DFT results

cubic Ge₇C (P4̄3m, cubic) | PET-OMAD-S (machine-learned potential) | bulk elastic modulus: 82 GPa
orthorhombic ordered In₀.₅Ga₀.₅Sb₀.₇₅P₀.₂₅ (Fmm2, orthorhombic) | PET-MAD-S 1.6 (machine-learned potential) | bulk elastic modulus: 50 GPa
monoclinic CdZn₅S₄Te₂ (Cm, monoclinic) | Stillinger-Weber (force field) | bulk elastic modulus: 81 GPa
rhombohedral Mo₃Ru₃Co (R3m, rhombohedral) | PET-OMat-S (machine-learned potential) | bulk elastic modulus: 246 GPa
L12 Pd3Au (Pm-3m) | EAM (force field) | bulk elastic modulus: 182 GPa
trigonal ordered In₀.₅Al₀.₅P₀.₅Sb₀.₅ (P3m1, trigonal) | PET-MAD-S 1.6 (machine-learned potential) | bulk elastic modulus: 57 GPa
tetragonal PbSn₄ (I4̄m2, tetragonal) | GGA-PBEsol | bulk elastic modulus: 38 GPa
rhombohedral Sc₂O₃ (R3̄c, rhombohedral) | DFT-LDA | bulk elastic modulus: 200 GPa; vs measured: Sc2O3 (Ia-3): bulk modulus 189 GPa (powder, equation of state)
orthorhombic ordered InP₀.₂₅Sb₀.₇₅ (Amm2, orthorhombic) | MACE-MPA-0 (machine-learned potential) | bulk elastic modulus: 44 GPa
cubic Cu (Fm3̄m, cubic) | MACE-MPA-0 (machine-learned potential) | bulk elastic modulus: 131 GPa; vs measured: bulk modulus 131 GPa
monoclinic W₂CrMoO₁₂ (Cm, monoclinic) | rVV10 | bulk elastic modulus: 59 GPa
NbN (I41md) | r²SCAN | bulk elastic modulus: 331 GPa; vs measured: NbN (hexagonal epsilon-NbN, P63/mmc): bulk modulus 373.3 GPa (ceramic, 300 K, ultrasonic interferometry)
monoclinic Ta₃ZrNb₂N₃ (Cm, monoclinic) | MACE-MPA-0 (machine-learned potential) | bulk elastic modulus: 261 GPa
trigonal In₂AlAs₂Sb (P3m1, trigonal) | GGA-PBEsol | bulk elastic modulus: 55 GPa
monoclinic ordered Ge₁.₅Si₅.₅C (Cm, monoclinic) | MACE-MPA-0 (machine-learned potential) | bulk elastic modulus: 73 GPa
monoclinic Fe₂Co₅ (C2/m, monoclinic) | EAM (force field) | bulk elastic modulus: 160 GPa
orthorhombic Sc₂AlN₃ (Cmc2₁, orthorhombic) | GGA-PBEsol | bulk elastic modulus: 170 GPa
Ga4AlPAs4 (I-4m2) | GGA-PBEsol | bulk elastic modulus: 73 GPa
L12 PdAu₃ | r²SCAN | bulk elastic modulus: 160 GPa
Bi2Sb2Se3Te3 (Cm) | MACE-MPA-0+D3(BJ) (machine-learned potential) | bulk elastic modulus: 31 GPa
hexagonal Zn₇Ag (P6̄m2, hexagonal) | PET-OMAD-S (machine-learned potential) | bulk elastic modulus: 103 GPa
trigonal TaNbC (P3m1, trigonal) | SevenNet-l3i5 (machine-learned potential) | bulk elastic modulus: 220 GPa
trigonal ScInAlN₃ (P3m1, trigonal) | GGA-PBE | bulk elastic modulus: 197 GPa
monoclinic Ga₆P₃SbAs₂ (Pm, monoclinic) | MACE-MPA-0 (machine-learned potential) | bulk elastic modulus: 68 GPa
rock-salt InN (Fm3̄m, cubic) | GGA-PBE | bulk elastic modulus: 161 GPa; vs measured: bulk modulus 170 GPa (rocksalt)
Ti2Mo2CN (I-4m2) | GGA-PBE | bulk elastic modulus: 191 GPa
orthorhombic AuCuSn₈ (C222, orthorhombic) | GGA-PBE | bulk elastic modulus: 52 GPa
marcasite-type RuP₂ | PET-OMat-S (machine-learned potential) | bulk elastic modulus: 189 GPa
orthorhombic PtPdSi₂ (Pmc2₁, orthorhombic) | GGA-PBE | bulk elastic modulus: 162 GPa
monoclinic ordered Sn₀.₅Si₀.₅O₂ (P2, monoclinic) | SevenNet-l3i5 (machine-learned potential) | bulk elastic modulus: 23 GPa
monoclinic Ni₃Sn₂Sb₂ (C2/m, monoclinic) | MACE-MPA-0 (machine-learned potential) | bulk elastic modulus: 92 GPa
trigonal Si₃GeSn₂ (P3m1, trigonal) | SevenNet-l3i5 (machine-learned potential) | bulk elastic modulus: 61 GPa